First-principles data

Within PBE0, ordered Mg0.25Cd0.5Hg0.25Te in Pm is found to have a theoretical bandgap energy of 1.92 eV.

Within evGW@r²SCAN, Al2GaIn3N6 in P3m1 is found to have a theoretical bandgap energy of 1.73 eV.

ordered CaHf0.5Zr0.5As2 in P2/m was studied in HSE06 hybrid DFT, where its theoretical bandgap energy equals 0.00 eV.

Within r2SCAN meta-GGA, Mg6S5Te in Cm is found to have a theoretical bandgap energy of 2.39 eV.

Within HSE06 hybrid DFT, InGa2B2P5 in Cm is found to have a theoretical bandgap energy of 0.87 eV.

NbZr2C2 in C2/c was studied in HISS, where its theoretical bandgap energy equals 0.00 eV.

InTa2C in R3m was studied in GGA-PBEsol, where its theoretical bandgap energy equals 0.00 eV.

Within sX-LDA, ScLaO2Te in I4mm is found to have a theoretical bandgap energy of 1.38 eV.

BiLi3 in P63/mmc (lattice parameters set to Li3Sb values) was studied in HSE06 hybrid DFT, where its theoretical bandgap energy equals 0.71 eV. As measured, unstrained BiLi3 (Fm-3m) has a band gap of 0.7 eV (thermal gap).

Within vdW-DF2, YBS3 in C2/m is found to have a theoretical bandgap energy of 1.75 eV.

Within HSE12s, Zr2VS6 in P-31m (remark: doubtful: the run may have ended in a false, metastable or unconverged electronic or spin state) is found to have a theoretical bandgap energy of 0.00 eV.

Within HSE06 hybrid DFT, vacancy-ordered double perovskite Rb2TeBr6 is found to have a theoretical bandgap energy of 2.70 eV. Experimentally, Rb2TeBr6 (Fm-3m) has a band gap of 2.19 eV (experimental optical value tabulated in a review).

CoMo2B2 in Immm (ε_biax = +1% in the (001) plane, all other strains zero) was studied in HISS, where its theoretical bandgap energy equals 0.00 eV.

Within PBE0, inverse spinel SnMg2O4 in Imma is found to have a theoretical bandgap energy of 5.20 eV.

ScGeTe3 in P-31m (lattice parameters set to ScSiTe3 values) was studied in r²SCAN+D3(BJ), where its theoretical bandgap energy equals 0.50 eV.

Within HSE06 hybrid DFT, post-perovskite MgGeO3 (-0.5% (100) biaxial strain) is found to have a theoretical bandgap energy of 4.80 eV. In experiments on unstrained MgGeO3 (Pbca), the optical gap is 5.68 eV (polycrystal, 295 K, diffuse reflectance).